First-principles data

crystal & symmetry & method & average volume per atom [Å³ per atom] & experiment \\
\hline
rhombohedral CaBi$_{2}$Se$_{4}$ & R-3m, #166 & r2SCAN meta-GGA & 29.3 & - \\
hexagonal Zr$_{3}$Cu$_{3}$Sn$_{3}$H$_{2}$ & P-62m, #189 & r2SCAN meta-GGA & 15.5 & - \\
tetragonal In$_{2}$AlAs$_{3}$ & I-4m2, #119 & r2SCAN+rVV10 & 26.2 & - \\
Pr$_{2}$Zr$_{2}$O$_{7}$ pyrochlore & - & r2SCANh & 14.1 & - \\
CaHgSi2P4 & I-4 & r2SCAN meta-GGA & 22.2 & - \\
orthorhombic Tb$_{4}$Ni$_{3}$Rh & Pmm2, #25 & r2SCAN meta-GGA & 20.2 & - \\
monoclinic MgMo$_{2}$O$_{7}$ & P2/c, #13 & r2SCAN+U & 15.2 & MgMo2O7 (P21/c): volume = 15.68 Å³/atom (diffraction) \\
BaIrIn2 & Cmcm & optB86b-vdW & 25.6 & volume = 25.71 Å³/atom (diffraction) \\
monoclinic HfMoSb$_{4}$ & Cm, #8 & r2SCAN meta-GGA & 23.1 & - \\
orthorhombic ZnSnAsP & I2$_{1}$2$_{1}$2$_{1}$, #24 & r2SCAN+rVV10 & 23.6 & - \\
La4BiTe7 & P-42m & r2SCAN+rVV10 & 31.9 & - \\
tetragonal Ba$_{2}$CuScO$_{4}$ & P4/mmm, #123 & r2SCAN0 & 16.8 & - \\
tetragonal Li$_{2}$HgSiO$_{4}$ & I-42m, #121 & HSE06 hybrid DFT & 11.2 & - \\
Ti2Ge & P63/mmc & r2SCAN+rVV10 & 15.5 & - \\
cubic Sr$_{3}$CdO$_{4}$ & Pm-3m, #221 & r2SCAN+rVV10 & 15.9 & - \\
trigonal Nb$_{3}$W$_{2}$Mo$_{4}$ & P-3m1, #164 & r2SCAN meta-GGA & 16.3 & - \\
Zn2SiTe4 & I-4 & r2SCAN meta-GGA & 29.7 & - \\
matlockite (PbClF) & P4/nmm, #129 & r2SCAN meta-GGA & 20.4 & volume = 20.31 Å³/atom (diffraction) \\
trigonal Bi$_{4}$GaTe$_{7}$ & P-3m1, #164 & r2SCAN+rVV10 & 33.2 & - \\
triclinic AlVO$_{4}$ & P-1, #2 & r2SCAN+U & 11.8 & - \\
tetragonal TiMn$_{2}$Al$_{5}$ & I4/mmm, #139 & r2SCAN meta-GGA & 14.5 & - \\
Sr4Se3S & R-3m & r2SCAN meta-GGA & 30.0 & - \\
HgGa2Se3 & P21/m & r2SCAN meta-GGA & 32.0 & - \\
tetragonal ZrMoN & P4/nmm, #129 & DFT (PBEsol) & 13.2 & - \\